{"compound": "monoclinic Li6Hf2O7", "space_group": "C2/c", "system": "-3% biaxial strain in the (001) plane", "method": "HSE06@PBE", "theoretical direct band gap [eV]": 5.967}
{"compound": "cubic TiO2", "space_group": "Fd-3m", "method": "HSE06", "theoretical direct band gap [eV]": 3.221, "observed": "TiO2 (anatase, I41/amd): smallest direct gap = 3.98 eV (experiment quoted from earlier work)"}
{"compound": "orthorhombic Ba3ZrTi2O9", "space_group": "Amm2", "system": "+3% biaxial strain in the (100) plane, other dimensions held", "method": "PBE", "theoretical direct band gap [eV]": 3.278}
{"compound": "monoclinic SbB5N6", "space_group": "Cm", "system": "on the lattice of AlB5N6", "method": "rev-vdW-DF2", "theoretical direct band gap [eV]": 2.815}
{"compound": "Ge8SSe7", "space_group": "Cm", "method": "HSE06@PBE", "theoretical direct band gap [eV]": 1.461}
{"compound": "orthorhombic Li2BiNbO6", "space_group": "Amm2", "system": "-3% uniaxial strain along [010]", "method": "B3LYP", "theoretical direct band gap [eV]": 2.107}
{"compound": "tetragonal Ba2ZrTiO6", "space_group": "P4/mmm", "system": "+3% biaxial strain in the (110) plane, other dimensions held", "method": "WC", "theoretical direct band gap [eV]": 2.011}
{"compound": "hexagonal SnSSe", "space_group": "P63mc", "system": "+1.6% biaxial strain in the (0001) plane, other dimensions held", "method": "B3PW91", "theoretical direct band gap [eV]": 2.003}
{"compound": "triclinic Bi3AsO7", "space_group": "P-1", "method": "HSE06@PBE", "theoretical direct band gap [eV]": 3.398}
{"compound": "rhombohedral Mg4Zn3O7", "space_group": "R-3m", "system": "-1.2% biaxial strain in the (0001) plane", "method": "r2SCAN", "theoretical direct band gap [eV]": 2.719}
{"compound": "K4CdP2", "space_group": "R-3m", "system": "-0.8% uniaxial strain along [11-20]", "method": "HSE06@PBE", "theoretical direct band gap [eV]": 1.550}
{"compound": "triclinic Zn4ZrGeSi2N8", "space_group": "P1", "method": "GLLB-SC", "theoretical direct band gap [eV]": 4.159}
{"compound": "monoclinic Pb3SSe2", "space_group": "C2/m", "system": "+2.4% biaxial strain in the (001) plane", "method": "HSEsol", "theoretical direct band gap [eV]": 0.784}
{"compound": "hexagonal ScKO2", "space_group": "P63/mmc", "system": "at 1.5 GPa", "method": "PBEsol", "theoretical direct band gap [eV]": 1.331}
{"compound": "wurtzite BeO", "space_group": "P63mc", "system": "+3.38% shear strain between [0001] and [11-20]", "method": "HSE06", "theoretical direct band gap [eV]": 9.427, "observed": "unstrained BeO (wurtzite, P63mc): band gap = 10.6 eV"}
{"compound": "tetragonal LuSi2TaO8", "space_group": "I-4", "system": "+1.2% biaxial strain in the (001) plane", "method": "PBE", "theoretical direct band gap [eV]": 3.387}